First-principles data

With DFT-HSE06, we obtain for MgYRh4Sb2 in R-3m a calculated bandgap energy of 0.00 eV.
Calculations on Zr3Ir2RhGa3 in P-62m with DFT-PBEsol yield a calculated bandgap energy of 0.00 eV.
With DFT-HSE06, we obtain for AgMnO₂ in No. 12 (remark: not the ground state) a calculated bandgap energy of 1.90 eV. As measured, AgMnO2 (C2/m) has a band gap of 1.43 eV (powder, indirect optical transition).
Calculations on SbTe₂Ti₂ in No. 166 with HSEsol yield a calculated bandgap energy of 0.00 eV.
With WC, we obtain for the (001) surface of Pt₂Ru in No. 139 (11.7-Å-thick slab) a calculated bandgap energy of 0.00 eV.
With HISS, we obtain for Fr₃Lu₂S₆Y in No. 12 a calculated bandgap energy of 3.36 eV.
With DFT-r2SCAN, we obtain for the (010) surface of AgBi₂ClSe₃ in No. 11 (10.2-Å-thick slab) a calculated bandgap energy of 1.27 eV.
With MS1, we obtain for the (100) surface of ordered Hf₀.₈Ti₀.₂N in No. 87 (14.1-Å-thick slab) a calculated bandgap energy of 0.00 eV.
With MS-PBEl, we obtain for kotulskite (PdTe) in P63/mmc a calculated bandgap energy of 0.00 eV. In the lab, PdTe (P63/mmc) shows a band gap of 0 eV (NiAs type, a metal, no gap).
Calculations on the (010) surface of Ba2HgAsSb in P21/m (14.1 Å film) with vdW-DF3-opt1 yield a calculated bandgap energy of 0.77 eV.
Calculations on the (110) surface of RhCu4Zn5 in P4/mmm (8.3 Å film) with r2SCAN+SOC yield a calculated bandgap energy of 0.00 eV.
Calculations on the (101) surface of Au₄Ca₅In in No. 123 (10.5-Å-thick slab) with DFT-HSE06 yield a calculated bandgap energy of 0.00 eV.
With DFT-PBEsol, we obtain for Cs2PdTe2 in Pbam a calculated bandgap energy of 1.01 eV.
Calculations on the (110) surface of AuS₄V₂ in No. 44 (9.2-Å-thick slab) with HSE12s yield a calculated bandgap energy of 0.00 eV.
With DFT-PBEsol, we obtain for the (100) surface of AgLiO₄S in No. 82 (10.1-Å-thick slab) a calculated bandgap energy of 2.84 eV.
Calculations on α-O₃U in No. 164 with DFT-HSE06 yield a calculated bandgap energy of 3.09 eV. Measurements on O3U (P-3m1) find a band gap of 2.26 eV (film, UV-vis spectroscopy).
With DFT-r2SCAN, we obtain for the (100) surface of I₄In₂Sr in No. 12 (18.2-Å-thick slab) a calculated bandgap energy of 2.70 eV.
With DFT-HSE06, we obtain for the (010) surface of ordered In₀.₂Ga₀.₈As₀.₂Sb₀.₈ in No. 8 (4.3-Å-thick slab) a calculated bandgap energy of 1.62 eV.
With DFT-HSE06, we obtain for the (010) surface of Pd₁₁V in No. 65 (5.8-Å-thick slab) a calculated bandgap energy of 0.00 eV.
With BEEF-vdW, we obtain for Ta2PtAl3 in P63/mmc a calculated bandgap energy of 0.00 eV.
With DFT-HSE06, we obtain for the (101̄0) surface of Bi₂InPd₆ in No. 189 (6.5-Å-thick slab) a calculated bandgap energy of 0.00 eV.
With DFT-HSE06, we obtain for the (101̄0) surface of In₃La₃Pt₂ in No. 189 (13.5-Å-thick slab) a calculated bandgap energy of 0.00 eV.
With DFT-HSE06, we obtain for the (101̄0) surface of Ni₅Pt in No. 164 (4.4-Å-thick slab) a calculated bandgap energy of 0.00 eV.
Calculations on the (110) surface of HNSr in No. 107 (13.2-Å-thick slab) with DFT-HSE06 yield a calculated bandgap energy of 1.87 eV.